First-principles data

## Eu2BiO2 (space group I4/mmm)
r2SCAN meta-GGA results
density: 7.99 g/cm³
energy above competing phases: 54 meV/atom
cohesive energy: 4.88 eV/atom
states at Fermi level: 1.11 per eV per atom

## MoAl5 (space group R-3c, #167)
r2SCAN meta-GGA results
net magnetic moment: 0.0 μB per atom

## SrV2O6 (space group C2/m, #12)
r²SCAN+rVV10 results
volume: 15 Å³ per atom
measured: SrV2O6 (Pnma): volume = 12.49 Å³/atom (diffraction)

## KAuS2 (space group P4/mbm)
r²SCAN+rVV10 results
density: 5.19 g/cm³
energy above competing phases: -35 meV/atom
cohesive energy: 3.41 eV/atom